Task: estimate the HSE06 result for Na2ZnRhO4 (P2/m).
Answer: computed VBM–CBM gap 0.6 eV

Q: What does LDA give for intermetallic Ti$_5$Rh$_6$Al (Immm, #71)?
A: The modulus of elasticity in shear is 75 GPa and the tensile modulus is 204 GPa.

Task: estimate the r2SCAN result for the (010) surface of ZnAl$_2$GeN$_4$ (Pmn2$_1$, #31).
Answer: r2SCAN energy change on adsorption of H$_2$ without dissociation -0.13 eV

Task: estimate the r2SCAN result for the (010) surface of dysprosium gallium silicide (Dy$_2$GaSi) (P2$_1$/m, #11).
Answer: CO adsorption energy using the regularized-restored SCAN (r²SCAN) functional -2.19 eV

Task: estimate the optB86b-vdW result for HgSb4Te7 (P-3m1).
Answer: mean atomic volume 32 Å³ per atom

Q: What does r2SCAN give for ZnAu2AlF7 (Imma)?
A: The calculated density is 7.24 g/cm3, the energy relative to the most stable decomposition products is 203 meV per atom and the E$_{coh}$ is 3.82 eV atom⁻¹.

Task: estimate the QSGW result for silver mercury gallium sulfide (AgHg$_2$GaS$_4$) (I$\bar{4}$2m, #121).
Answer: lowest direct quasiparticle bandgap at the QSGW level 1.65 eV

Q: What does r2SCAN give for Ca2Ag12Al5 (R-3m)?
A: The mean atomic volume is 19 Å³ per atom.

Task: estimate the r2SCAN result for Nb$_4$SiC$_2$ (Cmcm, #63).
Answer: bulk modulus B 239 GPa

Task: estimate the HSE06 result for $\mathrm{V_{O}}^{×}$ in gallium aluminum oxide (GaAl$_7$O$_{12}$) (R$\bar{3}$, #148).
Answer: total magnetic moment change ΔM upon vacancy formation 0.00 μB

Q: What does r2SCAN give for platinum gallium oxide (PtGaO$_4$) (Cmmm, #65) (remark: the magnetic order is undecided)?
A: The highest magnetic moment on any atom is 0.18 μB, the μ_0M_s is 0.00 T, the magnitude of the spin polarization at the Fermi level is 0.00 % and the E(lowest non-FM order) − E(FM) is -2 meV per magnetic atom.

Q: What does r2SCAN give for $\mathrm{V_{N}}^{×}$ in lanthanum hafnium nitride (LaHf$_4$N$_6$) (Cmcm, #63) (N-rich)?
A: The defect formation enthalpy ΔH$_f$ is 4.1 eV.

Task: estimate the r2SCAN+rVV10 result for the (012) surface of neodymium gallium telluride (NdGaTe$_2$) (P2$_1$/m, #11).
Answer: E$_{surf}$ 0.6 J m-2

Task: estimate the r2SCAN+rVV10 result for Ag2BeSiTe4 (I-4).
Answer: bulk modulus B 53 GPa

Q: What does r2SCAN give for copper cadmium gallium telluride (CuCd$_2$GaTe$_4$) (I$\bar{4}$2m, #121) (temperature: 300, carriers: holes, doping: 19)?
A: The computed E$_g$ (with SOC) is 0.61 eV.

Q: What does r2SCAN give for the (103) surface of lead gadolinium oxide (PbGd$_2$O$_2$) (I4/mmm, #139) (remark: on (103), C next to Gd, H to O)?
A: The activation barrier E$_a$ for CH$_4$(ads) dissociation calculated with the r2SCAN functional is 1.35 eV, the r2SCAN E$_{act}$ for surface dissociation of CH$_4$ (gas-phase initial state) is 1.073 eV and the TS energy for CH$_4$ bond scission calculated with the r2SCAN meta-GGA is 1.07 eV.

Q: What does PBEsol give for BaTh31 (Pm-3m)?
A: The magnetic moment per atom is 0.0 μB/atom.

Task: estimate the r2SCAN result for Sm$_2$Hf$_2$O$_7$ pyrochlore.
Answer: mean atomic volume 13 Å³ per atom

Task: estimate the the study of a molecule's splitting in DFT (r2SCAN, on a path from the gas that only a learned potential relaxed) result for the (0001) surface of PuNi3-type YIr$_3$ (remark: on (0001)).
Answer: r2SCAN E$_{act}$ for surface dissociation of H$_2$ (gas-phase initial state) 0 eV

Q: What does r2SCAN+rVV10 give for thallium lead molybdenum oxide (Tl$_2$PbMo$_2$O$_8$) (R$\bar{3}$m, #166)?
A: The mean atomic volume is 17 Å³ per atom.

Task: estimate the r2SCAN result for the (105) surface of Th$_5$GeS$_4$ (Immm, #71).
Answer: E$_{surf}$ 0.9 J m-2

Task: estimate the HSE06 result for $\mathrm{V_{O}}^{×}$ in body-centered cubic Ag$_3$PO$_4$ (O-rich).
Answer: defect formation enthalpy ΔH$_f$ 3.2 eV

Task: estimate the r2SCAN, against HSE06's band edges result for $\mathrm{Fe_{Ge}}$ in Be$_2$Ge$_2$As$_3$P (C2, #5).
Answer: E$_A$ − E$_V$ 0.20 eV and min(E$_T$ − E$_V$, E$_C$ − E$_T$) for the deepest defect level 0.20 eV

Q: What does r2SCAN give for the (010) surface of Ag$_2$MgGeO$_4$ (Pc, #7)?
A: The ionisation energy is 5.4 eV.

Q: What does r2SCAN give for MgRhSb (F-43m)?
A: The modulus of elasticity in shear is 38 GPa and the tensile modulus is 101 GPa.

Q: What does r2SCAN give for intermetallic Ta$_5$Sn (Cmmm, #65)?
A: The magnetic moment per atom is 0.0 μB/atom.

Q: What does band alignment in G0W0 (on r2SCAN's bands) give for the (010) surface of fergusonite LuNbO4 (C2/c)?
A: The G0W0 ionization potential of the most stable surface is 8.94 eV and the EA (G0W0, most stable surface) is 3.25 eV.

Task: estimate the r2SCAN result for iridium copper boride (Ir₄CuB₃) (Pmmm).
Answer: magnetic moment per atom 0.0 μB/atom

Q: What does r2SCAN+U give for manganese iron tungsten oxide (Mn$_2$FeWO$_6$) (P1, #1)?
A: The magnetic moment per atom is 0.0 μB/atom.

In experiments on Mg2Cu (Fddd), the formation enthalpy is -29.41 kJ/mol, or -0.1016 eV/atom (calorimetry).
Q: What does r2SCAN give for intermetallic Mg$_2$Cu (Fddd, #70)?
A: The enthalpy of formation is -0.1 eV atom⁻¹.

Task: estimate the r2SCAN result for $\mathrm{V_{Al}}^{×}$ in niobium aluminum carbide (Nb$_5$Al$_2$C$_3$) (R$\bar{3}$m, #166).
Answer: total magnetic moment change ΔM upon vacancy formation 0.00 μB

Task: estimate the r2SCAN+rVV10 result for ZnAl2Se2S2 (C2).
Answer: hydrogenic donor binding energy 91.2 meV, donor Bohr radius 9.9 Å and static dielectric constant for point-charge screening 7.9